First-principles data

| Crystal | Symmetry | System | Method | Result | observed |
|---|---|---|---|---|---|
| ordered CuBS0.5Se1.5 | #5 | tellurium substituting for sulfur (TeS), 1 in 4 | LDA | computed widest gap near the Fermi level 1.335 eV; computed gap between filled and empty levels 1.335 eV | - |
| vacancy-ordered double perovskite rubidium hexaiodotellurate(IV) | #128 | neutral iodine-site vacancy (VI) (5-fold site), 36-atom cell | HSE06 | computed widest gap near the Fermi level 1.321 eV; computed gap between filled and empty levels 1.321 eV; net spin moment of the cell 1 μB; largest spin moment on one atom 0.415 μB | undoped Rb2TeI6 (P4/mnc): optical gap = 1.43 eV (optical) |
| ordered PdIn0.75Al0.25 | #123 | - | r2SCAN | formation energy -0.64 eV/atom | - |
| W3TaMo2Al2 | Pmm2 | - | PBEsol | bulk modulus 245 GPa | - |
| Ti2NbRh3 | #123 | - | PET-MAD-S 1.6 (machine-learned potential) | bulk modulus 176 GPa | - |
| thortveitite-type indium pyrosilicate | - | sodium substituting for indium (NaIn), 1 in 6 | r2SCAN | lattice constant a 6.651 Å; lattice constant b 8.761 Å; lattice constant c 4.738 Å; mean distance from the doped site to its 6 nearest neighbours 2.404 Å; change in volume per atom 1.863 % | - |
| HfMnIr2 | #225 | - | PBEsol+SOC | computed band gap 0.00 eV | - |
| ordered Mg2In2.5Ga0.5 | #2 | (001) surface plane, 13.5 Å film | r²SCAN+D3(BJ)-ATM | work function 3.86 eV | - |
| Ag2CdGeS4 | #121 | (100) surface plane, 13.9 Å film | HSE06 | surface energy 0.62 J/m2 | - |
| Mg3Ga | #166 | neutral magnesium-site vacancy (VMg) (site 1 of 2), 32-atom cell | LDA | density of states within about 0.4 eV of the Fermi level 0.358 states/eV per atom | - |
| GdRhSi | Pnma | (110) surface, 3.7 Å film | HSE06 | density of states within about 0.2 eV of the Fermi level 0.385 states/eV per atom; spin polarisation near the Fermi level 5.90 %; largest spin moment on one atom 7.270 μB | - |
| Hf2Zr2C3 | P-1 | - | HSE06 | computed band gap 0.00 eV | - |